r2SCAN gives a (10-1) slab of monoclinic K₂Bi₈Se₁₃ [No. 12] a surface energy of 0.30 J/m².
r2SCAN gives orthorhombic Pd₃Ge₂ [No. 63] a shear modulus of 48 GPa and a Young's modulus of 129 GPa.
r2SCAN predicts that G-phase Ti₆Ni₁₆Ge₇ has a bulk modulus of 197 GPa.
r2SCAN gives rhombohedral Sc₂O₃ [No. 167] a bulk modulus of 189 GPa. In experiments on Sc2O3 (Ia-3), the bulk modulus is 189 GPa (powder, equation of state).
r2SCAN predicts that tetragonal Na₅Gd₄Si₄O₁₆F [No. 82] has a density of 5.06 g/cm³, an energy above competing phases of -6 meV/atom and a cohesive energy of 6.04 eV/atom.
r²SCAN+rVV10 predicts that a (13-3) slab of monoclinic AgSi₂P₃ [No. 9] has a semilocal electron affinity of 4.81 eV and a semilocal ionisation energy of 5.23 eV.
HSE06 predicts that orthorhombic BaYCuTe₃ [No. 63] has a calculated least direct gap of 1.53 eV and a calculated band gap with spin-orbit coupling of 0.95 eV.
r²SCAN+U gives monoclinic Ca₂CoMoO₆ [No. 14] a net magnetic moment of 0.00 μB per atom.